Calculated properties

Ca2PbSn5 [Pmmm, orthorhombic]; PBEsol; unit-cell edge length a 4.720 angstrom; lattice parameter b 4.722 angstrom; c-axis length 9.447 angstrom; crystal density 6.947 g/cm³; mean NN distance 3.317 angstrom; Ca–neighbour distance averaged over the 12 closest atoms 3.339 angstrom
ordered Ba0.5Sr0.5HfO3 [Fm-3m, cubic]; r2SCAN; unit-cell edge length a 8.271 angstrom; crystal density 7.958 g/cm³; mean NN distance 2.239 angstrom; Hf–neighbour distance averaged over the 6 closest atoms 2.068 angstrom
HfZrN2 [P-6m2]; PBEsol; unit-cell edge length a 3.142 angstrom; c-axis length 5.413 angstrom; crystal density 10.69 g/cm³; mean NN distance 2.256 angstrom; Hf–neighbour distance averaged over the 6 closest atoms 2.250 angstrom
BiSbTe3, freestanding sheet, bilayer, 0° twist, Te atop Sb; PBE+D3(BJ); unit-cell edge length a 4.285 angstrom; mean NN distance 3.048 angstrom; z_max − z_min of the atomic positions 17.92 angstrom; center-to-center interlayer distance 10.44 angstrom
titanium(IV) telluride, freestanding sheet, bilayer, 0° twist, Te atop Ti; PBE+D3(BJ); unit-cell edge length a 3.661 angstrom; mean NN distance 2.752 angstrom; z_max − z_min of the atomic positions 10.30 angstrom; center-to-center interlayer distance 6.763 angstrom
tungsten(IV) selenide, freestanding sheet, two monolayers stacked with a 180° twist, selenium above tungsten; rev-vdW-DF2; unit-cell edge length a 3.300 angstrom; mean NN distance 2.543 angstrom; z_max − z_min of the atomic positions 9.948 angstrom; center-to-center interlayer distance 6.580 angstrom
DyLuIr6B4 [P6/mmm, hexagonal], 1/1 SL; PBEsol; unit-cell edge length a 5.393 angstrom
beryllium dibromide [Ibam, orthorhombic]; PBE+D3(BJ); unit-cell edge length a 5.505 angstrom; lattice parameter b 10.42 angstrom; c-axis length 5.499 angstrom; crystal density 3.554 g/cm³; mean NN distance 2.189 angstrom; Br–neighbour distance averaged over the 2 closest atoms 2.189 angstrom; vs experiment: a = 5.569, b = 10.405, c = 5.543 Å (diffraction, on the paper's own axes), density = 3.5 g/cm³ (298 K)